Computed values

r2SCAN+U gives Cu$_{3}$MgFe$_{2}$O$_{8}$ in R-3m a shear modulus of 60.8 GPa, a Young's modulus of 165 GPa, a Poisson ratio of 0.35, a density of 5.31 g/cm³, a hydrostatic bulk modulus of 189 GPa and a universal anisotropy index of 0.88. r2SCAN+rVV10 gives CaGa$_{4}$Se$_{7}$ in Pmn2$_{1}$ a shear modulus of 14.9 GPa, a Young's modulus of 37.0 GPa, a Poisson ratio of 0.24, a density of 4.55 g/cm³, a hydrostatic bulk modulus of 23.7 GPa and a universal anisotropy index of 0.71. DFT-r2SCAN predicts that CaPd$_{3}$Ge$_{2}$ in P6/mmm has a shear modulus of 46.4 GPa, a Young's modulus of 123 GPa, a Poisson ratio of 0.32, a density of 7.72 g/cm³, a hydrostatic bulk modulus of 114 GPa and a universal anisotropy index of 0.22. DFT-r2SCAN gives YNb$_{2}$Ga$_{4}$ in I4/mmm a shear modulus of 75.4 GPa, a Young's modulus of 189 GPa, a Poisson ratio of 0.25, a density of 7.32 g/cm³, a hydrostatic bulk modulus of 126 GPa and a universal anisotropy index of 0.39. DFT-r2SCAN predicts that SrIrSiN in P4/nmm has a shear modulus of 68.7 GPa, a Young's modulus of 176 GPa, a Poisson ratio of 0.28, a density of 7.89 g/cm³, a hydrostatic bulk modulus of 132 GPa and a universal anisotropy index of 0.26. r2SCAN+rVV10 gives K2LaAcTe4 in P2/m a shear modulus of 16.7 GPa, a Young's modulus of 41.6 GPa, a Poisson ratio of 0.25, a density of 5.01 g/cm³, a hydrostatic bulk modulus of 27.2 GPa and a universal anisotropy index of 1.0. DFT-r2SCAN predicts that Cd$_{5}$(BO$_{3}$)$_{3}$F in Cm has a shear modulus of 30.7 GPa, a Young's modulus of 84.4 GPa, a Poisson ratio of 0.37, a density of 5.82 g/cm³, a hydrostatic bulk modulus of 110 GPa and a universal anisotropy index of 0.55. r2SCAN+U predicts that CaCr$_{2}$(PO$_{4}$)$_{2}$ in P-1 has a shear modulus of 39.8 GPa, a Young's modulus of 103 GPa, a Poisson ratio of 0.29, a density of 3.46 g/cm³, a hydrostatic bulk modulus of 78.8 GPa and a universal anisotropy index of 0.54. r2SCAN+U gives K$_{2}$Co(SO$_{4}$)$_{2}$·6H$_{2}$O in P2$_{1}$/c a shear modulus of 11.4 GPa, a Young's modulus of 30.1 GPa, a Poisson ratio of 0.32, a density of 2.23 g/cm³, a hydrostatic bulk modulus of 27.8 GPa and a universal anisotropy index of 0.38. Measurements on it find a density of 2.218 g/cm³. r2SCAN+U predicts that MgNi$_{3}$(P$_{2}$O$_{7}$)$_{2}$ in P2$_{1}$/c has a shear modulus of 58.1 GPa, a Young's modulus of 150 GPa, a Poisson ratio of 0.29, a density of 3.95 g/cm³, a hydrostatic bulk modulus of 115 GPa and a universal anisotropy index of 0.26. DFT-r2SCAN gives Sc$_{2}$CrAl$_{3}$ in P6$_{3}$/mmc a shear modulus of 79.7 GPa, a Young's modulus of 186 GPa, a Poisson ratio of 0.17, a density of 3.44 g/cm³, a hydrostatic bulk modulus of 93.7 GPa and a universal anisotropy index of 0.01. DFT-r2SCAN gives La$_{2}$Pd$_{2}$GeAs in P-6m2 a shear modulus of 33.2 GPa, a Young's modulus of 89.3 GPa, a Poisson ratio of 0.34, a density of 7.74 g/cm³, a hydrostatic bulk modulus of 91.2 GPa and a universal anisotropy index of 0.23. DFT-r2SCAN gives NiB$_{4}$ in R-3m a shear modulus of 172 GPa, a Young's modulus of 422 GPa, a Poisson ratio of 0.23, a density of 4.65 g/cm³, a hydrostatic bulk modulus of 252 GPa and a universal anisotropy index of 0.30. DFT-r2SCAN predicts that Sr$_{3}$Ga$_{3}$Al in C2/m has a shear modulus of 23.6 GPa, a Young's modulus of 58.6 GPa, a Poisson ratio of 0.24, a density of 4.23 g/cm³, a hydrostatic bulk modulus of 37.3 GPa and a universal anisotropy index of 0.88. DFT-r2SCAN predicts that TiMn6Al6 in Imm2 has a shear modulus of 79.3 GPa, a Young's modulus of 186 GPa, a Poisson ratio of 0.18, a density of 4.70 g/cm³, a hydrostatic bulk modulus of 95.6 GPa and a universal anisotropy index of 0.19. DFT-r2SCAN predicts that Ba$_{3}$Al$_{2}$GeSi in Imm2 has a shear modulus of 22.9 GPa, a Young's modulus of 56.8 GPa, a Poisson ratio of 0.24, a density of 4.22 g/cm³, a hydrostatic bulk modulus of 36.5 GPa and a universal anisotropy index of 0.74. DFT-r2SCAN predicts that Hf$_{2}$Pd$_{9}$Ga in P4/mmm has a shear modulus of 81.0 GPa, a Young's modulus of 212 GPa, a Poisson ratio of 0.31, a density of 12.4 g/cm³, a hydrostatic bulk modulus of 186 GPa and a universal anisotropy index of 0.35. DFT-r2SCAN predicts that YMgZnGa in F-43m has a shear modulus of 37.6 GPa, a Young's modulus of 94.6 GPa, a Poisson ratio of 0.26, a density of 5.17 g/cm³, a hydrostatic bulk modulus of 64.7 GPa and a universal anisotropy index of 0.08. DFT-r2SCAN predicts that BaZnGa$_{2}$Sn in Imm2 has a shear modulus of 28.1 GPa, a Young's modulus of 71.2 GPa, a Poisson ratio of 0.27, a density of 6.36 g/cm³, a hydrostatic bulk modulus of 50.5 GPa and a universal anisotropy index of 0.38. DFT-r2SCAN predicts that Cu$_{2}$CdSiSe$_{3}$S in Cm has a shear modulus of 27.2 GPa, a Young's modulus of 72.4 GPa, a Poisson ratio of 0.33, a density of 5.18 g/cm³, a hydrostatic bulk modulus of 70.2 GPa and a universal anisotropy index of 0.84. DFT-r2SCAN gives Bi2O3 in P21/c a shear modulus of 26.0 GPa, a Young's modulus of 63.2 GPa, a Poisson ratio of 0.22, a density of 9.17 g/cm³, a hydrostatic bulk modulus of 34.4 GPa and a universal anisotropy index of 1.0. As measured, Bi2O3 (alpha, monoclinic, P21/c) has a bulk modulus of 85.4 GPa (powder, 300 K, high-pressure synchrotron XRD). As measured, Bi2O3 (α (bismite), P21/c) has a density of 9.371 g/cm³ (X-ray). As measured, Bi2O3 (β (tetragonal)) has a Young's modulus of 90 GPa (490 nm film on fused quartz, (021) oriented, nanoindentation). DFT-r2SCAN predicts that Hf$_{4}$ZrN$_{6}$ in Cmcm has a shear modulus of 127 GPa, a Young's modulus of 325 GPa, a Poisson ratio of 0.28, a density of 11.3 g/cm³, a hydrostatic bulk modulus of 238 GPa and a universal anisotropy index of 0.65. DFT-r2SCAN gives strontium pyroniobate in Cmcm a shear modulus of 68.6 GPa, a Young's modulus of 175 GPa, a Poisson ratio of 0.28, a density of 5.10 g/cm³, a hydrostatic bulk modulus of 124 GPa and a universal anisotropy index of 1.0. Experimentally, Sr2Nb2O7 (Cmc21) has a density of 5.1 g/cm³ (X-ray density). DFT-r2SCAN predicts that Ba$_{2}$Pt$_{2}$In$_{3}$Sn in Cm has a shear modulus of 24.6 GPa, a Young's modulus of 64.0 GPa, a Poisson ratio of 0.30, a density of 8.57 g/cm³, a hydrostatic bulk modulus of 51.5 GPa and a universal anisotropy index of 0.75.